Computed values

At the GGA-PBEsol level, CaCu4As2 (R-3m) shows a density of states within about 0.2 eV of the Fermi level of 0.221 states/eV per atom.
According to GGA-PBEsol, CuAl2-type AgIn2 (at 1 GPa) has a volume of 21.5 Å³ per atom. Experimentally, AgIn2 (I4/mcm) at ambient pressure has a volume of 22.17 Å³/atom (diffraction).